DFT results

Q: What does DD-RSH-CAM with spin-orbit coupling give for ordered BeTe₀.₂₅Se₀.₇₅ (I-42m)?
A: The calculated DD-RSH-CAM minimum direct gap minus fundamental gap is 0.00 eV.

Task: estimate the PBE result for Gd2Co7-type La₂Co₇.
Answer: E_f -0.02 eV atom⁻¹

Task: estimate the PBE result for Ti3Sn (Pm-3n).
Answer: density 6.03 g/cm3, E_coh 5.04 eV atom⁻¹ and N(EF) 1.71 per eV per atom
As measured, Ti3Sn (P63/mmc) has a density of 6 g/cm³.

Q: What does PBE give for LiMnO₄ (Cmcm)?
A: The calculated minimum direct band gap is 1.59 eV.

Task: estimate the r2SCAN+rVV10 result for CaCd₂ZnPo₄ (I-42m).
Answer: E_f -0.52 eV atom⁻¹

Q: What does r2SCAN give for La₂MgAg₄In (P4/mmm)?
A: The shear modulus is 6 GPa and the E is 17 GPa.

Task: estimate the r2SCAN+U result for NaCrF₃ (C2/c).
Answer: volume 13.1 Å^3/atom

Q: What does r2SCAN give for BiCd2VO6 (Cmc21)?
A: The calculated minimum direct band gap is 2.76 eV.
In experiments on BiCd2VO6 (Cmc21), the band gap is 2.78 eV (powder, 295 K, diffuse reflectance).

Task: estimate the r2SCAN+rVV10 result for CsHSe (R3m).
Answer: E_f -0.85 eV atom⁻¹
In experiments on CsHSe (Pm-3m), the formation enthalpy is -36.7 kcal/mol, or -0.53 eV/atom (298 K).

Task: estimate the r2SCAN result for GdHg (Pm-3m).
Answer: density 11.45 g/cm3, E_coh 2.79 eV atom⁻¹ and N(EF) 0.67 per eV per atom

Q: What does r2SCAN give for Tl₃Mn₄F₁₃ (I4/mmm)?
A: The density is 6.45 g/cm3, the energy above the lowest-energy combination of other phases is 75 meV per atom and the E_coh is 4.09 eV atom⁻¹.

Task: estimate the HSE06 result for weberite-type Na₂NiAlF₇.
Answer: lowering of the HSE06 energy gap when all spins are set parallel 0.22 eV and HSE06 electronic gap with all magnetic moments aligned parallel 6.33 eV

Task: estimate the r2SCAN result for BeHF (P-4).
Answer: density 1.58 g/cm3, energy above the lowest-energy combination of other phases 43 meV per atom and E_coh 4.09 eV atom⁻¹

Q: What does r2SCAN+U give for AlCr3O6 (C2)?
A: The largest altermagnetic splitting between spin-up and spin-down bands is 0.14 eV and the stabilization energy of the best altermagnetic state over the best non-altermagnetic state is 7.3 meV per magnetic atom.

Task: estimate the PBE result for LiTa₂Os₅B₂ (P4/mbm).
Answer: net magnetic moment μ 0.00 μ_B/atom

Task: estimate the PBE result for LuZrCl₇ (C2/m).
Answer: E_f -2.05 eV atom⁻¹

Q: What does r2SCAN give for CuNi(OH)₂F₂ (Fdd2)?
A: The density is 4.69 g/cm3, the energy above the lowest-energy combination of other phases is 12 meV per atom and the E_coh is 4.01 eV atom⁻¹.

Task: estimate the r2SCAN+rVV10 result for LiFeCl3 (Fddd).
Answer: density 2.90 g/cm3, energy above the lowest-energy combination of other phases 11 meV per atom and E_coh 3.62 eV atom⁻¹

Q: What does r2SCANh give for ZnBe₂N₂ (P6₃mc)?
A: The volume is 8.1 Å^3/atom.

Task: estimate the r2SCAN+U result for rhombohedral CrCl₃ (remark: the magnetic order is undecided).
Answer: max. atomic moment 2.75 Bohr magnetons, volume magnetization μ0M 0.37 T and energy change from FM to the most stable non-FM ordering 0.0 meV per magnetic atom
Experiment gives it an ordered moment of 2.86 μB (for Cr, at 5.5 K, by neutron diffraction, on a single crystal) and a saturation magnetisation of 0.39 T (BiI3 type).

Task: estimate the PBEsol+U+V result for FeScF6 (R-3) (element: Fe).
Answer: mean linear-response U 5.38 eV, average metal–ligand intersite Hubbard V from linear response 1.19 eV and d-state share of the valence band edge calculated with PBEsol+U+V 21 %

Q: What does r2SCAN+U give for LiMnSnO₄ (Imma)?
A: The calculated minimum direct band gap is 1.61 eV.

Task: estimate the PBE result for Cs₃NaS (Pm-3m).
Answer: density 2.32 g/cm3 and E_coh 1.82 eV atom⁻¹

Q: What does r2SCAN give for HgTe (Pnma)?
A: The net magnetic moment μ is 0.00 μ_B/atom.